Simulation summary

Calculations on LaScSb (I4/mmm, tetragonal) with N12 yield a density of electronic states g(E) within roughly 0.2 eV on either side of the Fermi level of 1.563 states/eV per atom.
Calculations on Fe9CoPt2 (C2/m, monoclinic) with SevenNet-l3i5 (machine-learned potential) yield an E_form of -0.14 eV atom⁻¹.
With OFR2, we obtain for K5Br4I (C2/m) (remark: doubtful: it includes the strain energy of another functional's geometry) an E_form of -1.90 eV atom⁻¹.
Calculations on NaAg2AlF6 (Fm-3m, cubic) (under 4.5 GPa pressure) with LDA yield an electron band mass of 0.42 m₀.
Calculations on GeH3BrClF (Pnma, orthorhombic) with rVV10 (remark: without LO-TO splitting) yield a maximum zone-center phonon frequency (no LO-TO splitting) of 2160 1/cm.
Calculations on LaSb (P63/mmc, hexagonal) with BLYP yield an atomic volume of 38.3 Å³/atom. Measurements on LaSb (Fm-3m) find a volume of 34.17 Å³/atom (diffraction).
With HSE06, we obtain for CsZnAlP2 (C2/m, monoclinic) an E_form of -0.57 eV atom⁻¹.
With HSE06, we obtain for In4ZrTe4 (P-1, triclinic) a calculated E_gap of 0.00 eV.
Calculations on ErSBr (Pmmn, orthorhombic) with rVV10+SOC yield a net spin moment of 0.96 μB/atom.
Calculations on LaRhGa (P-62m, hexagonal) with MACE-MPA-0 (machine-learned potential) yield an E_form of -0.85 eV atom⁻¹.
With PET-OMat-S (machine-learned potential), we obtain for Ni5Sn (Cmmm, orthorhombic) an E_form of -0.08 eV atom⁻¹.
Calculations on DyCu2Si2 (I4/mmm, tetragonal) with SevenNet-l3i5 (machine-learned potential) yield an atomic volume of 15.7 Å³/atom.
Calculations on VTi2Si2C5 (P3m1, trigonal) with MACE-MPA-0 (machine-learned potential) yield a shear modulus (VRH average) of 65.76 GPa, a VRH-averaged elastic modulus E of 171.8 GPa, a second-order elastic constant C11 of 296.1 GPa, a second-order elastic constant C12 of 134.9 GPa, a second-order elastic constant C13 of 79.89 GPa and a second-order elastic constant C33 of 196.7 GPa.
Calculations on PtCo3Ge2 (P-6m2, hexagonal) with r2SCAN yield a net spin moment of 0.60 μB/atom.
Calculations on TiSe3 (Cmcm, orthorhombic) (+2.4% isotropic strain within the (010) plane) with vdW-DF2 (remark: doubtful: the gap is so narrow that the bands may be crossed or inverted) yield a calculated E_gap of 0.11 eV.
Calculations on Sc2GeSe4 (C2/m, monoclinic) with HSE06 yield a unit-cell edge length a of 14.61 Å, a b of 3.885 Å, a unit-cell parameter c of 6.730 Å, a mass per unit volume of 4.619 g/cm3 and a mean NN distance of 2.689 Å.